Computed values

When trigonal Mg3Se2S in P-3m1, #164 (temperature: 300) is calculated with HSE, the maximum directional lattice thermal conductivity κ_lat at room temperature (BTE with HSE06 force constants) is 4.39 W/(m·K), the directionally averaged lattice thermal conductivity κL of the isotopically pure crystal at room temperature from the HSE06 phonon BTE is 4.41 W/(m·K), the fraction of the scattering of heat-carrying phonons arising from four-phonon (4ph) processes in an HSE06 Boltzmann transport calculation at room temperature is 11.1 %, the thermal-conductivity-weighted median phonon mean free path at room temperature from HSE06 BTE calculations is 17.1 nm, the HSE06 lattice thermal conductivity in the a direction at room temperature from the phonon BTE is 4.39 W/(m·K) and the HSE06-BTE κl ∥ b at room temperature is 4.39 W/(m·K).
When tetragonal CdSrCl4 in I41/a, #88 (temperature: 300) is calculated with HSE, the maximum directional lattice thermal conductivity κ_lat at room temperature (BTE with HSE06 force constants) is 0.83 W/(m·K), the directionally averaged lattice thermal conductivity κL of the isotopically pure crystal at room temperature from the HSE06 phonon BTE is 0.80 W/(m·K), the fraction of the scattering of heat-carrying phonons arising from four-phonon (4ph) processes in an HSE06 Boltzmann transport calculation at room temperature is 16.4 %, the thermal-conductivity-weighted median phonon mean free path at room temperature from HSE06 BTE calculations is 8.7 nm, the HSE06 lattice thermal conductivity in the a direction at room temperature from the phonon BTE is 0.83 W/(m·K) and the HSE06-BTE κl ∥ b at room temperature is 0.83 W/(m·K).
We ran HSE on kesterite ZnAg2GeS4 in I-4, #82 and found that its maximum directional lattice thermal conductivity κ_lat at room temperature (BTE with HSE06 force constants) is 1.15 W/(m·K).
When tetragonal HgCuAgGeSe4 in I-4, #82 (temperature: 300) is calculated with HSE, the maximum directional lattice thermal conductivity κ_lat at room temperature (BTE with HSE06 force constants) is 1.11 W/(m·K), the directionally averaged lattice thermal conductivity κL of the isotopically pure crystal at room temperature from the HSE06 phonon BTE is 1.08 W/(m·K), the fraction of the scattering of heat-carrying phonons arising from four-phonon (4ph) processes in an HSE06 Boltzmann transport calculation at room temperature is 25.0 %, the thermal-conductivity-weighted median phonon mean free path at room temperature from HSE06 BTE calculations is 59.7 nm, the HSE06 lattice thermal conductivity in the a direction at room temperature from the phonon BTE is 1.11 W/(m·K) and the HSE06-BTE κl ∥ b at room temperature is 1.11 W/(m·K).
When rhombohedral Nb7TaLi8O24 in R3, #146 is calculated with HSE, the maximum directional lattice thermal conductivity κ_lat at room temperature (BTE with HSE06 force constants) is 3.83 W/(m·K).
When beta-Li2TiO3 in C2/c (temperature: 300) is calculated with HSE, the maximum directional lattice thermal conductivity κ_lat at room temperature (BTE with HSE06 force constants) is 3.18 W/(m·K), the directionally averaged lattice thermal conductivity κL of the isotopically pure crystal at room temperature from the HSE06 phonon BTE is 2.73 W/(m·K), the fraction of the scattering of heat-carrying phonons arising from four-phonon (4ph) processes in an HSE06 Boltzmann transport calculation at room temperature is 27.8 %, the thermal-conductivity-weighted median phonon mean free path at room temperature from HSE06 BTE calculations is 6.0 nm, the HSE06 lattice thermal conductivity in the a direction at room temperature from the phonon BTE is 2.92 W/(m·K) and the HSE06-BTE κl ∥ b at room temperature is 3.18 W/(m·K). Experiment gives Li2TiO3 (C2/c) a thermal conductivity of 3 W/(m K) (polycrystal, 300 K, laser flash diffusivity and heat capacity).
When monoclinic HfAgRbTe3 in P21/m, #11 is calculated with HSE, the maximum directional lattice thermal conductivity κ_lat at room temperature (BTE with HSE06 force constants) is 1.32 W/(m·K).
We ran HSE on tetragonal GaZnAgTe3 in I-42d, #122 (temperature: 300, grain: 20) and found that its maximum directional lattice thermal conductivity κ_lat at room temperature (BTE with HSE06 force constants) is 3.21 W/(m·K), its directionally averaged lattice thermal conductivity κL of the isotopically pure crystal at room temperature from the HSE06 phonon BTE is 3.01 W/(m·K), its fraction of the scattering of heat-carrying phonons arising from four-phonon (4ph) processes in an HSE06 Boltzmann transport calculation at room temperature is 17.4 %, its thermal-conductivity-weighted median phonon mean free path at room temperature from HSE06 BTE calculations is 165.5 nm, its HSE06 lattice thermal conductivity in the a direction at room temperature from the phonon BTE is 3.21 W/(m·K) and its HSE06-BTE κl ∥ b at room temperature is 3.21 W/(m·K).
We ran HSE on monoclinic SnNa4O3 in Cc, #9 and found that its maximum directional lattice thermal conductivity κ_lat at room temperature (BTE with HSE06 force constants) is 1.77 W/(m·K).
When AgSnON in Pmc21 is calculated with HSE, the maximum directional lattice thermal conductivity κ_lat at room temperature (BTE with HSE06 force constants) is 8.69 W/(m·K) and the κL enhancement of the isotopically pure crystal over natural abundance at room temperature in HSE06 is 1.4 %.
When tetragonal Al2GeS in I-42d, #122 (temperature: 300) is calculated with HSE, the maximum directional lattice thermal conductivity κ_lat at room temperature (BTE with HSE06 force constants) is 16.48 W/(m·K), the directionally averaged lattice thermal conductivity κL of the isotopically pure crystal at room temperature from the HSE06 phonon BTE is 16.81 W/(m·K), the fraction of the scattering of heat-carrying phonons arising from four-phonon (4ph) processes in an HSE06 Boltzmann transport calculation at room temperature is 7.2 %, the thermal-conductivity-weighted median phonon mean free path at room temperature from HSE06 BTE calculations is 164.0 nm, the HSE06 lattice thermal conductivity in the a direction at room temperature from the phonon BTE is 15.95 W/(m·K) and the HSE06-BTE κl ∥ b at room temperature is 15.95 W/(m·K).
We ran HSE on monoclinic SnLi2Se3 in Cc, #9 and found that its maximum directional lattice thermal conductivity κ_lat at room temperature (BTE with HSE06 force constants) is 4.03 W/(m·K).
When tetragonal AlZn2CuS4 in I-42m, #121 (temperature: 300) is calculated with HSE, the maximum directional lattice thermal conductivity κ_lat at room temperature (BTE with HSE06 force constants) is 11.52 W/(m·K), the directionally averaged lattice thermal conductivity κL of the isotopically pure crystal at room temperature from the HSE06 phonon BTE is 11.21 W/(m·K), the fraction of the scattering of heat-carrying phonons arising from four-phonon (4ph) processes in an HSE06 Boltzmann transport calculation at room temperature is 13.1 %, the thermal-conductivity-weighted median phonon mean free path at room temperature from HSE06 BTE calculations is 239.6 nm, the HSE06 lattice thermal conductivity in the a direction at room temperature from the phonon BTE is 10.86 W/(m·K) and the HSE06-BTE κl ∥ b at room temperature is 10.86 W/(m·K).
We ran HSE on tetragonal GaZn2PN4 in I-4, #82 and found that its maximum directional lattice thermal conductivity κ_lat at room temperature (BTE with HSE06 force constants) is 43.92 W/(m·K) and its κL enhancement of the isotopically pure crystal over natural abundance at room temperature in HSE06 is 6.7 %.
We ran HSE on monoclinic Sc2GeTe4 in C2/m, #12 (temperature: 300) and found that its maximum directional lattice thermal conductivity κ_lat at room temperature (BTE with HSE06 force constants) is 1.45 W/(m·K), its directionally averaged lattice thermal conductivity κL of the isotopically pure crystal at room temperature from the HSE06 phonon BTE is 1.07 W/(m·K), its fraction of the scattering of heat-carrying phonons arising from four-phonon (4ph) processes in an HSE06 Boltzmann transport calculation at room temperature is 17.6 %, its thermal-conductivity-weighted median phonon mean free path at room temperature from HSE06 BTE calculations is 11.5 nm, its HSE06 lattice thermal conductivity in the a direction at room temperature from the phonon BTE is 0.77 W/(m·K) and its HSE06-BTE κl ∥ b at room temperature is 1.45 W/(m·K).
When ilmenite-type LiAsO3 is calculated with HSE, the maximum directional lattice thermal conductivity κ_lat at room temperature (BTE with HSE06 force constants) is 30.31 W/(m·K).
We ran HSE on monoclinic TaLi3O4 in P2/c, #13 and found that its maximum directional lattice thermal conductivity κ_lat at room temperature (BTE with HSE06 force constants) is 3.15 W/(m·K).
We ran HSE on monoclinic SnZr3O8 in P2, #3 (temperature: 300) and found that its maximum directional lattice thermal conductivity κ_lat at room temperature (BTE with HSE06 force constants) is 10.71 W/(m·K), its directionally averaged lattice thermal conductivity κL of the isotopically pure crystal at room temperature from the HSE06 phonon BTE is 9.26 W/(m·K), its fraction of the scattering of heat-carrying phonons arising from four-phonon (4ph) processes in an HSE06 Boltzmann transport calculation at room temperature is 3.0 %, its thermal-conductivity-weighted median phonon mean free path at room temperature from HSE06 BTE calculations is 37.4 nm, its HSE06 lattice thermal conductivity in the a direction at room temperature from the phonon BTE is 10.61 W/(m·K) and its HSE06-BTE κl ∥ b at room temperature is 6.86 W/(m·K).
We ran HSE on Cu2HgIn2S5 in Cm and found that its maximum directional lattice thermal conductivity κ_lat at room temperature (BTE with HSE06 force constants) is 2.33 W/(m·K).
When orthorhombic GaCuSeS in I212121, #24 is calculated with HSE, the maximum directional lattice thermal conductivity κ_lat at room temperature (BTE with HSE06 force constants) is 6.71 W/(m·K).
When tetragonal GaCu2BSe4 in I-4, #82 (temperature: 300) is calculated with HSE, the maximum directional lattice thermal conductivity κ_lat at room temperature (BTE with HSE06 force constants) is 5.13 W/(m·K), the directionally averaged lattice thermal conductivity κL of the isotopically pure crystal at room temperature from the HSE06 phonon BTE is 4.83 W/(m·K), the fraction of the scattering of heat-carrying phonons arising from four-phonon (4ph) processes in an HSE06 Boltzmann transport calculation at room temperature is 9.6 %, the thermal-conductivity-weighted median phonon mean free path at room temperature from HSE06 BTE calculations is 111.7 nm, the HSE06 lattice thermal conductivity in the a direction at room temperature from the phonon BTE is 4.55 W/(m·K) and the HSE06-BTE κl ∥ b at room temperature is 4.55 W/(m·K).
We ran HSE on monoclinic Al2GaN3 in Cm, #8 and found that its maximum directional lattice thermal conductivity κ_lat at room temperature (BTE with HSE06 force constants) is 155.00 W/(m·K) and its proportion of κ_lat remaining with grain-boundary scattering in 50 nm grains at room temperature (HSE06 hybrid functional) is 19 %.
We ran HSE on monoclinic GaAlO3 in C2/m and found that its maximum directional lattice thermal conductivity κ_lat at room temperature (BTE with HSE06 force constants) is 35.28 W/(m·K) and its κL enhancement of the isotopically pure crystal over natural abundance at room temperature in HSE06 is 1.47 %.
When orthorhombic GaMg2BiN4 in Pmn21, #31 is calculated with HSE, the maximum directional lattice thermal conductivity κ_lat at room temperature (BTE with HSE06 force constants) is 56.00 W/(m·K).
When rhombohedral ZrMgO3 in R3c, #161 is calculated with HSE, the maximum directional lattice thermal conductivity κ_lat at room temperature (BTE with HSE06 force constants) is 11.11 W/(m·K).
When dolomite-type SrSnB2O6 is calculated with HSE, the maximum directional lattice thermal conductivity κ_lat at room temperature (BTE with HSE06 force constants) is 8.93 W/(m·K).
We ran HSE on monoclinic MoLaN3 in C2/c, #15 and found that its maximum directional lattice thermal conductivity κ_lat at room temperature (BTE with HSE06 force constants) is 4.89 W/(m·K).
We ran HSE on monoclinic V2Mg2CuO8 in P21/c, #14 (temperature: 300) (remark: without scattering by spins) and found that its maximum directional lattice thermal conductivity κ_lat at room temperature (BTE with HSE06 force constants) is 6.58 W/(m·K), its directionally averaged lattice thermal conductivity κL of the isotopically pure crystal at room temperature from the HSE06 phonon BTE is 5.86 W/(m·K), its HSE06 lattice thermal conductivity in the a direction at room temperature from the phonon BTE is 6.47 W/(m·K), its HSE06-BTE κl ∥ b at room temperature is 6.58 W/(m·K) and its HSE06 κph(300 K) along the crystallographic c axis from the Peierls–Boltzmann equation is 4.98 W/(m·K).
When orthorhombic NaSb3O4Br2 in Amm2, #38 (temperature: 300) is calculated with HSE, the maximum directional lattice thermal conductivity κ_lat at room temperature (BTE with HSE06 force constants) is 2.33 W/(m·K), the directionally averaged lattice thermal conductivity κL of the isotopically pure crystal at room temperature from the HSE06 phonon BTE is 1.81 W/(m·K), the fraction of the scattering of heat-carrying phonons arising from four-phonon (4ph) processes in an HSE06 Boltzmann transport calculation at room temperature is 13.2 %, the thermal-conductivity-weighted median phonon mean free path at room temperature from HSE06 BTE calculations is 8.9 nm, the HSE06 lattice thermal conductivity in the a direction at room temperature from the phonon BTE is 2.31 W/(m·K) and the HSE06-BTE κl ∥ b at room temperature is 2.33 W/(m·K).
We ran HSE on orthorhombic Cd2MgSe2S in Cmc21, #36 (temperature: 300) and found that its maximum directional lattice thermal conductivity κ_lat at room temperature (BTE with HSE06 force constants) is 5.47 W/(m·K), its directionally averaged lattice thermal conductivity κL of the isotopically pure crystal at room temperature from the HSE06 phonon BTE is 5.17 W/(m·K), its fraction of the scattering of heat-carrying phonons arising from four-phonon (4ph) processes in an HSE06 Boltzmann transport calculation at room temperature is 16.0 %, its thermal-conductivity-weighted median phonon mean free path at room temperature from HSE06 BTE calculations is 200.5 nm, its HSE06 lattice thermal conductivity in the a direction at room temperature from the phonon BTE is 4.64 W/(m·K) and its HSE06-BTE κl ∥ b at room temperature is 5.09 W/(m·K).
We ran HSE on rhombohedral CaSeO3 in R-3, #148 (temperature: 300) and found that its maximum directional lattice thermal conductivity κ_lat at room temperature (BTE with HSE06 force constants) is 2.64 W/(m·K), its directionally averaged lattice thermal conductivity κL of the isotopically pure crystal at room temperature from the HSE06 phonon BTE is 2.36 W/(m·K), its fraction of the scattering of heat-carrying phonons arising from four-phonon (4ph) processes in an HSE06 Boltzmann transport calculation at room temperature is 14.0 %, its thermal-conductivity-weighted median phonon mean free path at room temperature from HSE06 BTE calculations is 27.3 nm, its HSE06 lattice thermal conductivity in the a direction at room temperature from the phonon BTE is 2.21 W/(m·K) and its HSE06-BTE κl ∥ b at room temperature is 2.21 W/(m·K).
When Mg2ZnSeS2 in Cmc21 (temperature: 300) is calculated with HSE, the maximum directional lattice thermal conductivity κ_lat at room temperature (BTE with HSE06 force constants) is 13.00 W/(m·K), the directionally averaged lattice thermal conductivity κL of the isotopically pure crystal at room temperature from the HSE06 phonon BTE is 11.80 W/(m·K), the fraction of the scattering of heat-carrying phonons arising from four-phonon (4ph) processes in an HSE06 Boltzmann transport calculation at room temperature is 8.9 %, the thermal-conductivity-weighted median phonon mean free path at room temperature from HSE06 BTE calculations is 131.0 nm, the HSE06 lattice thermal conductivity in the a direction at room temperature from the phonon BTE is 10.48 W/(m·K) and the HSE06-BTE κl ∥ b at room temperature is 10.71 W/(m·K).